DFT results

tetragonal AgAlSe₂ (space group P4₂/m, #84) / r2SCAN+rVV10 / calculated lowest direct bandgap: 3.13 eV; vs expt.: AgAlSe2 (I-42d): band gap 2.5 eV
monoclinic RhAsS₄ (space group C2/m, #12), conduction electrons / r2SCAN + SOC (remark: The undoped crystal's own electrons and holes change the coefficient by 10 μV/K or more up to 10¹⁹ per cm³ at 900 K, and the second set's often at heavier doping and lower temperature too. Those values hang on the gap, and on giving electrons and holes the same relaxation time. r2SCAN usually makes a gap too narrow. HSE06 gives these bands a gap of 1.41 eV) / Seebeck coefficient at 900 K and a carrier concentration of 1e+18 cm⁻³: -173 μV/K / Seebeck coefficient at 900 K and a carrier concentration of 1e+19 cm⁻³: -482 μV/K / Seebeck coefficient at 900 K and a carrier concentration of 1e+20 cm⁻³: -332 μV/K / Seebeck coefficient at 900 K and a carrier concentration of 1e+21 cm⁻³: -176 μV/K
rhombohedral HgInPSe (space group R3m, #160) / r2SCAN + SOC (remark: The undoped crystal's own electrons and holes change the coefficient by 10 μV/K or more up to 10¹⁸ per cm³ at 300 K, up to 10¹⁹ at 600 K and up to 10¹⁹ at 900 K, and the second set's often at heavier doping and lower temperature too. Those values, of which some even have their sign reversed, hang on the gap, and on giving electrons and holes the same relaxation time. r2SCAN usually makes a gap too narrow. HSE06 gives these bands a gap of 0.55 eV) / a-axis electrical conductivity per relaxation time σ/τ of the undoped material at room temperature: 0.024 ×10¹⁸ per Ω m s / a-axis electrical conductivity per relaxation time σ/τ of the undoped material at 600 K: 0.38 ×10¹⁸ per Ω m s / a-axis electrical conductivity per relaxation time σ/τ of the undoped material at 900 K: 1.1 ×10¹⁸ per Ω m s / intrinsic electrical conductivity in the c direction divided by the relaxation time at room temperature: 0.018 ×10¹⁸ per Ω m s / intrinsic electrical conductivity in the c direction divided by the relaxation time at 600 K: 0.32 ×10¹⁸ per Ω m s / intrinsic electrical conductivity in the c direction divided by the relaxation time at 900 K: 1.0 ×10¹⁸ per Ω m s
tetragonal SrCo₂V₂O₈ (space group I4₁cd, #110), evaluated at temperature T = 600 K / r2SCAN+U / frequency below which phonons contribute 50% of κ_L in 100 nm grains: 49 1/cm / frequency below which phonons contribute 90% of κ_L in 100 nm grains: 314 1/cm
Zn3(AsO4)2 (space group P21/c) / r2SCAN / rms vibrational amplitude of O in the a direction at 298 K: 0.106 angstrom / square root of the b-axis mean-square displacement of O at 298 K: 0.105 angstrom / u_rms,∥c(O, 298 K): 0.111 angstrom
trigonal Ca₃Al₃SbSi₂O₁₄ (space group P321, #150), p-type transport / HSE06 + SOC (remark: The holes are so heavy that they may hop rather than move in bands, which the calculation assumes) / (PF/τ)_max (300 K): 9.9 ×10¹⁰ W/(m K² s) / (PF/τ)_max (600 K): 14 ×10¹⁰ W/(m K² s) / (PF/τ)_max (900 K): 14 ×10¹⁰ W/(m K² s)
Sr2ZnSbN (space group P21/m) / r2SCAN+rVV10 (remark: without LO-TO splitting) / maximum zone-center phonon frequency (no LO-TO splitting): 617 1/cm
cubic Ba₂CoUO₆ (space group Fm3̄m, #225) / r2SCAN+U / formation energy relative to the convex hull: 0.0 meV per atom / calculated density: 7.50 g/cm^3